Simulation summary

HSE predicts that Cu$_{2}$IrFe (P4mm, #99) (remark: not the ground state) has a density of states within about 0.2 eV of the Fermi level of 0.517 states/eV per atom, a spin polarisation near the Fermi level of -25.07 % and a largest spin moment on one atom of 3.398 μB. HISS+SOC predicts that ZrScN (P$\bar{6}$m2, #187) has a density of states within about 0.2 eV of the Fermi level of 0.251 states/eV per atom. r2SCAN+SOC gives MgSb$_{2}$ (Immm, #71) a density of states within about 0.2 eV of the Fermi level of 0.362 states/eV per atom. rMS-RPBEl predicts that Nb$_{2}$TiCN$_{2}$ (Amm2, #38) has a density of states within about 0.2 eV of the Fermi level of 0.692 states/eV per atom. AM05 predicts that Ir$_{3}$CoW$_{2}$ (R$\bar{3}$m, #166) (fixed Nb$_{2}$CoIr$_{3}$ cell) has a density of states within about 0.2 eV of the Fermi level of 1.309 states/eV per atom, a spin polarisation near the Fermi level of -18.52 % and a largest spin moment on one atom of 0.983 μB. TM predicts that RuSi$_{2}$Al$_{6}$ (P$\bar{6}$2m, #189) (fixed RuGa$_{2}$Al$_{6}$ cell) (remark: doubtful) has a density of states within about 0.2 eV of the Fermi level of 0.387 states/eV per atom. r²SCAN predicts that AgAu$_{2}$Cu$_{2}$ (C2/c, #15) (ε$_{biax}$ = +1.5% in the (001) plane) has a density of states within about 0.2 eV of the Fermi level of 0.273 states/eV per atom, an energy relative to the unstrained cell of 3.505 meV/atom and a mean in-plane stress, positive in tension of 2.307 GPa. HISS+SOC gives Y$_{3}$AsTe$_{2}$ (P$\bar{3}$m1, #164) a density of states within about 0.2 eV of the Fermi level of 0.384 states/eV per atom. MGGAC gives platinum (Pt) a density of states within about 0.2 eV of the Fermi level of 1.712 states/eV per atom, a mean Fermi velocity of 4.174 10⁵ m/s, a Drude plasma energy (mean over directions) of 8.707 eV and a resistivity times mean free path, ρλ (mean over directions) of 3.910 10⁻¹⁶ Ω m². Experiment gives it a plasma energy of 5.15 eV (Drude fit by eye to infrared optical constants). r²SCAN predicts that Sr2NbO4 (I4/mmm) (+2% uniaxial strain along [110], other dimensions held) has a density of states within about 0.2 eV of the Fermi level of 0.434 states/eV per atom, an energy relative to the unstrained cell of 3.659 meV/atom and a uniaxial stress, positive in tension of 3.900 GPa. AM05 predicts that LuO$_{3}$ (Cmcm, #63) has a density of states within about 0.2 eV of the Fermi level of 1.101 states/eV per atom. PBEsol+SOC predicts that NiMoCoAl (Pmmm, #47) has a density of states within about 0.2 eV of the Fermi level of 1.196 states/eV per atom, a largest spin moment on one atom of 0.736 μB and a largest orbital moment on one atom, in size of 0.020 μB. HSEsol predicts that HgLiRbF$_{6}$ (P312, #149) has a density of states within about 0.2 eV of the Fermi level of 0.896 states/eV per atom. GGA-PBEsol gives AlHf$_{5}$C$_{2}$ (P$\bar{6}$m2, #187) a density of states within about 0.2 eV of the Fermi level of 0.382 states/eV per atom, a shear modulus (Hill average) of 95.22 GPa, a Young's modulus (Hill average) of 233.6 GPa, an elastic constant C11 of 282.1 GPa, an elastic constant C12 of 90.03 GPa and an elastic constant C13 of 68.38 GPa. r2SCAN+SOC predicts that V3Mo2 (R-3m) has a density of states within about 0.2 eV of the Fermi level of 0.823 states/eV per atom. r²SCAN gives Pt$_{2}$Ta (Cmcm, #63) a density of states within about 0.2 eV of the Fermi level of 0.357 states/eV per atom, a Drude plasma energy (mean over directions) of 4.364 eV, a resistivity times mean free path, ρλ (mean over directions) of 15.75 10⁻¹⁶ Ω m² and an energy relative to the I4/mmm structure of -3.01 meV/atom. vdW-DF2 gives InRuZr$_{2}$ (P4/mmm, #123) a density of states within about 0.2 eV of the Fermi level of 0.973 states/eV per atom and a mean Fermi velocity of 2.350 10⁵ m/s. DFT-LDA gives MoW$_{2}$Si (P4$_{2}$/mmc, #131) (fixed V$_{2}$MoSi cell) a density of states within about 0.2 eV of the Fermi level of 0.405 states/eV per atom. vdW-DF3-opt1 predicts that Pd$_{3}$RhSc$_{4}$ (P4/mmm, #123) (remark: doubtful) has a density of states within about 0.2 eV of the Fermi level of 0.594 states/eV per atom. GGA-PBEsol predicts that TlAu$_{2}$Y (Fm$\bar{3}$m, #225) has a density of states within about 0.2 eV of the Fermi level of 0.420 states/eV per atom, a mean Fermi velocity of 8.740 10⁵ m/s, a shear modulus (Hill average) of 19.42 GPa, a Young's modulus (Hill average) of 54.50 GPa, an elastic constant C11 of 103.5 GPa and an elastic constant C12 of 88.91 GPa. PBEsol+SOC predicts that ZnAuHf$_{4}$N$_{2}$ (P$\bar{6}$m2, #187) has a density of states within about 0.2 eV of the Fermi level of 0.446 states/eV per atom. PBEsol+D3(BJ) gives SnAuBa (P6$_{3}$/mmc, #194) (ε$_{biax}$ = +1.5% in the (11$\bar{2}$0) plane) a density of states within about 0.2 eV of the Fermi level of 0.970 states/eV per atom. r²SCAN predicts that Mo$_{5}$W$_{3}$ (Im$\bar{3}$m, #229) has a density of states within about 0.2 eV of the Fermi level of 0.501 states/eV per atom, a shear modulus (Hill average) of 144.3 GPa, a Young's modulus (Hill average) of 371.8 GPa, an elastic constant C11 of 523.1 GPa, an elastic constant C12 of 176.8 GPa and an elastic constant C44 of 127.8 GPa. r²SCAN gives PtPdMg$_{2}$Sr$_{2}$Si$_{4}$ (C222, #21) a density of states within about 0.2 eV of the Fermi level of 0.306 states/eV per atom.